First-principles data

| formula | symmetry | method | remark | energy of formation [eV/atom] | experimental value |
|---|---|---|---|---|---|
| tetragonal CoPt3Si4 | I4mm | GGA-PBE | - | -0.55 | - |
| trigonal MgTe2Zn | P3m1 | MACE-MPA-0 (machine-learned potential) | - | -0.69 | - |
| monoclinic CdO4Zn3 | Cm | GGA-PBE | - | -1.30 | - |
| tetragonal Al2Pb | I4/mmm | rev-vdW-DF2 | doubtful: it relaxed to a cell whose proportions differ from the given one's by over 8% | 0.21 | - |
| orthorhombic BaHf2O6Pb | Amm2 | GGA-PBE | - | -3.04 | - |
| BaSr2MgGe2O8 | P-3m1 | r²SCAN | - | -2.71 | - |
| Mn2Ti Laves phase | - | GGA-PBEsol | doubtful: it includes the strain energy of another functional's geometry | -0.32 | formation enthalpy -86.75 kJ/mol (298 K, drop calorimetry) |
| monoclinic InN6Sc2Y3 | Cm | AM05 | doubtful: it includes the strain energy of another functional's geometry | -1.44 | - |